| compound | symmetry | system | method | remark | result | observed |
|---|---|---|---|---|---|---|
| In4Ga3P3As4 | R3m | +3% uniaxial strain along [0001] | HSE06 | - | calculated direct gap Eg,dir 0.470 eV; strain-induced change in total energy 8.448 meV/atom; uniaxial stress (tension positive) 3.616 GPa | - |
| ordered In0.25Ga0.75P0.75Sb0.25 | P3m1, #156 | - | PET-OMat-S (machine-learned potential) | - | frequency of the lowest Γ-point optical mode (negative values denote imaginary frequencies) 33.82 cm-1 | - |
| Al3P2As | Pmn21, #31 | using the Ga3P2As cell parameters | HISS | - | calculated direct gap Eg,dir 2.266 eV | - |
| c-Zr3N4 | I-43d, #220 | - | HSE06 | without LO-TO splitting | highest Γ-point phonon frequency 687 cm-1 | - |
| Al4SnSb | P4/mmm, #123 | - | MACE-MPA-0 (machine-learned potential) | - | elastic tensor component C44 8.44 GPa; Poisson's ratio (Voigt–Reuss–Hill average) 0.416 | - |
| MgHfIrTl | F-43m | on the lattice of MgHfIrAl | r²SCAN | without LO-TO splitting | highest Γ-point phonon frequency 315 cm-1 | - |
| KTlO2 | P63/mmc, #194 | - | r2SCAN+D3(BJ)-ATM | - | volume per atom 16 Å^3/atom | - |
| TiVW2N4 | Amm2, #38 | - | r²SCAN | - | volume per atom 10 Å^3/atom | - |
| PdSe2 | P21/c, #14 | biaxially strained by +1% in the (001) plane | LDA | without LO-TO splitting | highest Γ-point phonon frequency 236 cm-1 | unstrained PdSe2 (orthorhombic puckered pentagonal layered, Pbca): highest zone-centre phonon = 271.5 cm⁻¹ (300 K, Raman) |
| TiSi | Cmcm, #63 | - | r²SCAN | - | volume per atom 15 Å^3/atom | - |
| ordered In0.375Ga0.625P | R3m, #160 | - | r²SCAN | - | E_f -0.4 eV/atom | - |
| MgTe | R3m, #160 | biaxially strained by +0.5% in the (0001) plane | PET-OMat-S (machine-learned potential) | - | volume per atom 35 Å^3/atom | unstrained MgTe (P63mc): volume = 32.42 Å³/atom (diffraction) |
| CuHg2AlSe3S | Cm, #8 | - | HSE06 | - | average electron effective mass 0.10 m_e | - |
| Cs2CdO2 | I4/mmm, #139 | using the Rb2CdO2 cell parameters | TM | - | calculated direct gap Eg,dir 1.898 eV | - |
| Zr3Pt2PdZn3 | P-62m, #189 | - | PBEsol | - | mean density of states in a window of roughly ±0.2 eV centred on EF 0.627 states/eV per atom; GH 41.78 GPa; Hill Young's modulus EH 114.9 GPa; elastic tensor component C11 227.2 GPa; elastic tensor component C12 122.8 GPa; elastic tensor component C13 143.8 GPa | - |
| ordered InSe0.25S0.75 | Cm, #8 | biaxially strained by +0.5% in the (100) plane | r2SCAN50 | - | calculated direct gap Eg,dir 3.580 eV | - |
| PbCd3Se2S2 | C2 | +1.5% shear strain between [001] and [010] | PBEsol | - | static εr 12 | - |
| ordered CaGe2As1.5P0.5 | Pm, #6 | - | r2SCAN+rVV10 | - | volume per atom 22 Å^3/atom | - |
| ScZn3 | P63/mmc, #194 | using the TiZn3 cell parameters | SCAN+rVV10 | - | mean density of states in a window of roughly ±0.2 eV centred on EF 0.444 states/eV per atom | - |
| HfTiRuPtSb2 | Cc, #9 | +0.8% [010] uniaxial strain | PBEsol | - | strain-induced change in total energy 0.676 meV/atom; uniaxial stress (tension positive) 1.372 GPa | - |
| Hf2V3Co | R-3m, #166 | - | SevenNet-0 (machine-learned potential) | - | GH 21.30 GPa; Hill Young's modulus EH 61.23 GPa; elastic tensor component C11 190.0 GPa; elastic tensor component C12 148.4 GPa; elastic tensor component C13 145.2 GPa; elastic tensor component C33 205.2 GPa | - |
| SnPb3S3Se | R3m, #160 | - | PBEsol | - | E_f -0.5 eV/atom | - |
| Mg3BN3 | P4/mmm, #123 | - | HSE06 | - | calculated electronic band gap 1.4 eV | - |
| CsBiN | C2/m, #12 | biaxially strained by -1% in the (010) plane | r²SCAN | - | mean density of states in a window of roughly ±0.2 eV centred on EF 0.532 states/eV per atom; strain-induced change in total energy 0.395 meV/atom; average in-plane stress (tensile positive) -0.189 GPa | - |
| InCdVBr6 | P312, #149 | using the InMnVBr6 cell parameters | HISS | - | mean density of states in a window of roughly ±0.2 eV centred on EF 0.058 states/eV per atom; spin polarisation of the electronic states near the Fermi level -76.15 %; maximum site-projected spin moment 2.689 μ_B | - |
| GaAlSSe2 | Cc | - | PBEsol+D3 | - | E_f -0.8 eV/atom | - |
| ordered Si0.5Sn0.25Ge0.25 | Cc, #9 | -2% [001] uniaxial strain | LAK | - | strain-induced change in total energy 4.225 meV/atom; uniaxial stress (tension positive) -2.713 GPa | - |
| Rb3HCl2 | P-3m1, #164 | - | GAM | - | calculated electronic band gap 3.0 eV | - |
| ordered Sn0.75Si0.25O2 | Immm, #71 | - | PBEsol | - | frequency of the lowest Γ-point optical mode (negative values denote imaginary frequencies) 98.48 cm-1; average high-frequency dielectric constant 4.428; Tr(κL)/3 at 300 K 16.25 W/mK; directionally averaged lattice thermal conductivity at 300 K without isotope scattering 16.70 W/mK; orientationally averaged refractive index in the long-wavelength limit 2.104 | - |
| Sn2Zn3O5 | R3m, #160 | - | SevenNet-0 (machine-learned potential) | - | E_f -1.2 eV/atom | - |
| HfAgGe | P-6m2, #187 | - | mBEEF | - | E_f -0.2 eV/atom | - |
| Zr4AgZn | P4/mmm, #123 | - | PBEsol | - | frequency of the lowest Γ-point optical mode (negative values denote imaginary frequencies) 83.48 cm-1; ρph(300 K) in the ab plane 52.54 μΩ cm; phonon-limited resistivity along the c axis at 300 K 65.04 μΩ cm; electron-phonon coupling strength λ 0.621; 300 K electron mean free path 2.783 nm | - |